Simulation summary

According to DFT-r2SCAN, Mn₁₅ReN₁₆ (manganese rhenium nitride) (space group Im3̄m, no. 229) has an atomic volume of 9.3 Å3/atom.
According to DFT-r2SCAN, Ag₃HgRu₄O₁₂ (silver mercury ruthenium oxide) (space group R3, no. 146) (remark: the magnetic order is undecided) has a net magnetic moment μ of 0.01 Bohr magnetons per atom.
According to an optimally tuned hybrid (PBE-based), Si₄₁C₃₉ (space group Cm, no. 8) has a tuned fraction of short-range exact exchange of 24.2 % and a ⟨r²⟩ − ⟨r⟩² of the Wannier function used for tuning of 2.05 Å².
At the DFT-r2SCAN level, NbWO₄ (niobium tungsten oxide) (space group P1̄, no. 2) shows a volumetric mass density of 8.25 g/cm^3, a decomposition energy ΔEd (compound minus competing phases) of 64 meV atom⁻¹, an energy of cohesion of 6.71 eV/atom and a N(EF) of 0.37 per eV per atom.
According to the study of adsorption in HSE06+D4 (starting from r²SCAN's structures), the intermetallic Pd₄Bi(0001) surface (space group R3̄m, no. 166) has a HSE06+D4 adsorption energy of hydrogen of -0.82 eV, a HSE06+D4 adsorption energy of sulfur of -0.85 eV and a hydrogen adsorption energy minus sulfur adsorption energy using HSE06 with the D4 dispersion correction of 0.03 eV.
Experiment gives CeO2 (Fm-3m) a density of 7.26 g/cm³. At the r²SCAN+U level, fluorite CeO₂ shows a volumetric mass density of 7.11 g/cm^3.
According to r²SCAN+rVV10, K₂Na₂Bi₂Si₂O₇(CO₃)₂ (space group C2, no. 5) has an atomic volume of 13.4 Å3/atom.
At the DFT-HSE06 level, TmCuW₂O₈ (thulium copper tungsten oxide) (space group P2/c, no. 13) (remark: 4f levels left out) shows a theoretical minimum vertical gap between the valence and conduction bands of 2.56 eV.
As measured, ZnAl2S4 (Fd-3m) has a volume of 17.88 Å³/atom (diffraction). According to r²SCAN+D4, ZnAl₂S₄ (zinc aluminum sulfide) (space group P3̄m1, no. 164) has an atomic volume of 20.1 Å3/atom.
At the DFT-r2SCAN level, V_In⁰ in chalcopyrite-ordered In₀.₅Ga₀.₅As (in the indium-rich limit) shows a formation energy E_f of 3.72 eV.
According to r²SCANh, Bi₁₂In₁₉IrO₄₈ (bismuth indium iridium oxide) (space group P1̄, no. 2) has a theoretical minimum vertical gap between the valence and conduction bands of 2.24 eV, a theoretical electronic band gap Eg with SOC included of 1.88 eV and a decomposition energy ΔEd (compound minus competing phases) of 106 meV atom⁻¹.
According to r²SCAN+rVV10, the (101) surface of Li₂TbYTe₄ (lithium terbium yttrium telluride) (space group Cm, no. 8) has a surface formation energy of 0.52 J/m^2.
According to r²SCAN+rVV10, V_N⁰ in In₂AlN₃ (indium aluminum nitride) (space group Cmc2₁, no. 36) (in the nitrogen-rich limit) has a formation energy E_f of 2.07 eV.
At the r²SCAN+rVV10 level, GaTaF₆ (gallium tantalum fluoride) (space group P4₂/mcm, no. 132) shows a net magnetic moment μ of 0.00 Bohr magnetons per atom.
According to r²SCAN, averaged at 300 K, over all directions, ZnBeO₂ (zinc beryllium oxide) (space group Pna2₁, no. 33) has a mean hole effective mass mh* of 2.36 mₑ.
According to DFT-r2SCAN, ScTiPd2 (space group Fm-3m) has a maximum on-site magnetic moment of 0.53 μ_B, a saturation magnetisation μ_0M_s of 0.00 T, an unsigned degree of spin polarisation at EF of 0.00 % and a FM stabilisation energy against the most favourable competing order of -7 meV per magnetic atom.
At the DD-r²SCANH with spin-orbit coupling level, tetragonal PbTiO3 (space group P4mm) shows a theoretical VBM–CBM gap of 3.39 eV.
At the DFT-HSE06 level, Rh₆In₃BiS₄ (rhodium indium bismuth sulfide) (space group P2/m, no. 10) shows a volumetric mass density of 8.61 g/cm^3 and a decomposition energy ΔEd (compound minus competing phases) of -30 meV atom⁻¹.
At the r²SCAN+rVV10 level, RaSe₃S₄ (space group P3, no. 143) shows a volumetric mass density of 4.25 g/cm^3, a decomposition energy ΔEd (compound minus competing phases) of 81 meV atom⁻¹ and an energy of cohesion of 3.31 eV/atom.
According to r²SCAN+U, Ni16AlSi7O32 (space group P-43m) has a volumetric mass density of 5.29 g/cm^3, a decomposition energy ΔEd (compound minus competing phases) of 11 meV atom⁻¹ and a N(EF) of 0.20 per eV per atom.
At the r²SCAN+rVV10 level, the GeSb₄Te₄(0001) surface (space group P3̄m1, no. 164) shows a surface formation energy of 0.20 J/m^2.
At the DFT-r2SCAN level, AcAl2N3 (space group Cmc21) shows an atomic volume of 13.6 Å3/atom.
At the DFT-r2SCAN level, Ca₂YRe₂Co₂Si₄ (space group I4̄m2, no. 119) shows a G of 49 GPa and an elastic modulus of 121 GPa.
According to DFT-r2SCAN, Na₂BaTe₂ (sodium barium telluride) (space group P3̄m1, no. 164) has a G of 14 GPa and an elastic modulus of 36 GPa.
According to r²SCAN+U, the (110) surface of Ti₄W₆O₂₅ (titanium tungsten oxide) (space group Cmcm, no. 63) (on: cation) has an E_ads(H₂O) on a metal or metalloid ion of -1.31 eV, an E_ads(NH₃) on a metal or metalloid ion of -1.91 eV and a ΔΔE_ads(H₂O − NH₃) at a metal/metalloid ion site of 0.61 eV.
According to DFT-r2SCAN, Sr12GeAs3N4 (space group Im-3) has a bulk modulus B of 50 GPa.
At the DFT-r2SCAN level, the (101) surface of Ni₄PtB₃ (nickel platinum boride) (space group I4/mcm, no. 140) (without spin polarization) (remark: perhaps lowered by a distortion) shows a surface formation energy of 1.55 J/m^2.
According to r²SCAN+rVV10, Rb₄PbSnGe₂ (rubidium lead tin germanide) (space group I4̄, no. 82) has a G of 9 GPa and an elastic modulus of 23 GPa.
When ScSb (Fm-3m) is measured, the volume is 25.05 Å³/atom (diffraction). At the DFT-r2SCAN level, B1 ScSb shows an atomic volume of 25.4 Å3/atom.
According to DFT-HSE06, Bi6ThTcO8(NO3)8 (space group Cm) has a theoretical minimum vertical gap between the valence and conduction bands of 2.53 eV.
According to RPBE, the (001) surface of Ag45Bi30As2 (space group P-1) (slab: large) (remark: relaxed again to a volume 10% larger than its try's) has a RPBE adsorption energy of COOH of 0.24 eV, a RPBE adsorption energy of HCOO of -0.32 eV and a DFT-RPBE adsorption energy of COOH relative to that of HCOO of 0.56 eV.
According to DFT-r2SCAN, Ru₂Ir₂Si₃P (space group P2₁/c, no. 14) has an atomic volume of 13.6 Å3/atom.